Computed values

Formula & Space group & System & Method & Remark & Result & lab value \\
\hline
MgPbCdZnTe4 & P2/m & - & B3PW91 & - & calculated Eg^dir 1.529 eV & - \\
SrNb2O6 (strontium metaniobate) & C2/m & - & GGA-PBEsol & - & calculated Eg^dir 3.588 eV & SrNb2O6 (P21/c): band gap 4.18 eV (powder, UV-vis diffuse reflectance absorption edge) \\
AgRhSe2 & R-3m & - & HSE & - & calculated Eg^dir 1.220 eV; elastic constant C11 128.8 GPa; elastic constant C12 66.04 GPa; elastic constant C13 57.29 GPa; elastic constant C33 97.43 GPa; elastic constant C44 0.85 GPa & - \\
Na4RaP2 & R-3m & -3% uniaxial strain along [1-100], other dimensions held & HSE & - & calculated Eg^dir 1.376 eV; E_strained − E_unstrained 5.251 meV atom⁻¹; stress along the uniaxial loading direction (positive for tension) -2.224 GPa & - \\
MgGeP2 (magnesium germanium phosphide) & P-4m2 & -1.5% uniaxial strain parallel to [100] & r²SCAN & - & calculated Eg^dir 0.543 eV & unstrained MgGeP2 (sphalerite, F-43m): band gap 2.0 eV \\
Ag3PS2Te2 & C2 & - & GGA-PBEsol & - & calculated Eg^dir 0.743 eV & - \\
MoSiGe & P3212 & +0.75% (0001) biaxial strain & r2SCAN+D3(BJ)-ATM & doubtful: the gap is so narrow that the bands may be crossed or inverted & calculated Eg^dir 0.498 eV & - \\
Ac2SeSBr2 & P-4m2 & - & HSE12 & - & calculated Eg^dir 4.439 eV & - \\
In2Ga2PSb3 & Cm & pressurized to 3 GPa & DD-RSH-CAM & - & calculated Eg^dir 0.856 eV & - \\
macedonite (lead titanate) & - & +4.5% biaxial strain parallel to (110), zero out-of-plane strain & HSE & doubtful: it relaxed to a cell whose proportions differ from the given one's by over 8% & calculated Eg^dir 4.059 eV; E_strained − E_unstrained 27.03 meV atom⁻¹; average of the two in-plane principal stresses (tension taken as positive) 6.973 GPa & - \\
chalcopyrite-type CuPN2 & - & - & CAM-B3LYP & - & calculated Eg^dir 6.961 eV & - \\
Ga3AlP2As2 & Pmm2 & pressurized to 1.5 GPa & WC & - & calculated Eg^dir 1.256 eV & - \\